Task: estimate the SevenNet-0 (machine-learned potential) result for trigonal Ba₃SrBi₂O₉ (P3̄m1, No. 164) (remark: without LO-TO splitting).
Answer: highest optical phonon frequency at Γ 636 cm⁻¹

Q: What does DFT-r2SCAN give for a sheet of SnS2 (remark: without LO-TO splitting)?
A: The highest optical phonon frequency at Γ is 362 cm⁻¹.

Q: What does PET-MAD-S 1.6 (machine-learned potential) give for tetragonal AuCu₂AsSe₄ (P4̄2m, No. 111) (remark: without LO-TO splitting)?
A: The highest optical phonon frequency at Γ is 207 cm⁻¹.

Task: estimate the DFT-PBEsol result for cubic MgHgZn₂ (Fm3̄m, No. 225) (remark: without LO-TO splitting).
Answer: highest optical phonon frequency at Γ 201 cm⁻¹

Task: estimate the Stillinger-Weber (force field) result for trigonal CdHgZn₂S₄ (P3m1, No. 156) ((101̄0)-plane biaxial strain: +2%, cell clamped out of plane) (remark: without LO-TO splitting).
Answer: highest optical phonon frequency at Γ 426 cm⁻¹

Q: What does DFT-r2SCAN give for WCo2Al (P4/mmm) (remark: without LO-TO splitting)?
A: The highest optical phonon frequency at Γ is 368 cm⁻¹.

Task: estimate the MACE-MPA-0 (machine-learned potential) result for orthorhombic W₃Re (Immm, No. 71) (uniaxial strain ε = +1.5% along [001]) (remark: without LO-TO splitting).
Answer: highest optical phonon frequency at Γ 178 cm⁻¹

Task: estimate the PET-OMAD-S (machine-learned potential) result for monoclinic Ga₃B₃As₂Sb₄ (Cm, No. 8) (remark: without LO-TO splitting).
Answer: highest optical phonon frequency at Γ 577 cm⁻¹

Q: What does PBE+D3(BJ) give for 1T-niobium(IV) telluride (P3̄m1, No. 164) (applied [11̄00]–[0001] shear of +3.38%) (remark: without LO-TO splitting)?
A: The highest optical phonon frequency at Γ is 259 cm⁻¹.
Experiment gives unstrained NbTe2 (monoclinic distorted 1T, C2/m) a highest zone-centre phonon of 254.1 cm⁻¹ (Raman spectroscopy).

Task: estimate the PBE+D3(BJ) result for orthorhombic BeBr₂ (beryllium dibromide) (Ibam, No. 72) (-3.6% strain along [001], no Poisson relaxation) (remark: without LO-TO splitting).
Answer: highest optical phonon frequency at Γ 606 cm⁻¹
Experiment gives unstrained BeBr2 (Ibam) a highest zone-centre phonon of 585 cm⁻¹ (powder, Raman spectroscopy).

Q: What does PET-MAD-S 1.6 (machine-learned potential) give for tetragonal ZrNbCN (P4/mmm, No. 123) (remark: without LO-TO splitting)?
A: The highest optical phonon frequency at Γ is 569 cm⁻¹.

Q: What does PBE+D3(BJ) give for trigonal In₂S₂Se (P3̄m1, No. 164) (remark: without LO-TO splitting)?
A: The highest optical phonon frequency at Γ is 291 cm⁻¹.

Task: estimate the DFT-PBEsol result for hexagonal Ge (germanium) (P6₃/mmc, No. 194) (remark: without LO-TO splitting).
Answer: highest optical phonon frequency at Γ 118 cm⁻¹
When Ge (diamond, Fd-3m) is measured, the highest zone-centre phonon is 300.7 cm⁻¹ (single crystal, 298 K, Raman scattering).

Task: estimate the DFT-PBEsol result for trigonal tellurium (P3₁21, No. 152) ((0001)-plane biaxial strain: +1%, cell clamped out of plane) (remark: without LO-TO splitting).
Answer: highest optical phonon frequency at Γ 126 cm⁻¹
When unstrained Te (P3221) is measured, the highest zone-centre phonon is 142 cm⁻¹ (Raman).

Task: estimate the DFT-r2SCAN result for monoclinic HfTiO₄ (hafnium titanate) (P2₁/c, No. 14) (remark: without LO-TO splitting).
Answer: highest optical phonon frequency at Γ 808 cm⁻¹

Q: What does PET-OMat-S (machine-learned potential) give for AlB2-type titanium diboride (P6/mmm, No. 191) (remark: without LO-TO splitting)?
A: The highest optical phonon frequency at Γ is 884 cm⁻¹.

Task: estimate the MACE-MPA-0 (machine-learned potential) result for BeSnP2 (I-42d) (remark: without LO-TO splitting).
Answer: highest optical phonon frequency at Γ 510 cm⁻¹

Q: What does PET-OMat-S (machine-learned potential) give for trigonal ZnMn₃Te₄ (P3̄m1, No. 164) (remark: without LO-TO splitting)?
A: The highest optical phonon frequency at Γ is 152 cm⁻¹.

Task: estimate the MACE-MPA-0 (machine-learned potential) result for Sn4ZnSe5 (I4/mmm) (remark: without LO-TO splitting).
Answer: highest optical phonon frequency at Γ 214 cm⁻¹

Task: estimate the DFT-PBE result for wurtzite gallium(III) antimonide (P6₃mc, No. 186) (remark: without LO-TO splitting).
Answer: highest optical phonon frequency at Γ 214 cm⁻¹
In experiments on GaSb (F-43m), the highest zone-centre phonon is 226 cm⁻¹ (by Raman scattering, on a bulk sample).

Q: What does PET-MAD-S 1.6 (machine-learned potential) give for Hf3Zr5Si8 (Pm) (remark: without LO-TO splitting)?
A: The highest optical phonon frequency at Γ is 405 cm⁻¹.

Q: What does PET-MAD-S 1.6 (machine-learned potential) give for orthorhombic GaAl₂P₃ (Imm2, No. 44) (at the lattice parameters of GaAl₂As₃) (remark: without LO-TO splitting)?
A: The highest optical phonon frequency at Γ is 379 cm⁻¹.

Q: What does DFT (LDA) give for tetragonal NaO₄I (I4₁/a, No. 88) (uniaxial strain ε = +2.4% along [110]) (remark: without LO-TO splitting)?
A: The highest optical phonon frequency at Γ is 824 cm⁻¹.
As measured, unstrained NaO4I (I41/a) has a highest zone-centre phonon of 847.3 cm⁻¹ (powder, 293 K, Raman).

Task: estimate the PET-OMat-S (machine-learned potential) result for Ca3AsSb (Pm-3m) (remark: without LO-TO splitting).
Answer: highest optical phonon frequency at Γ 303 cm⁻¹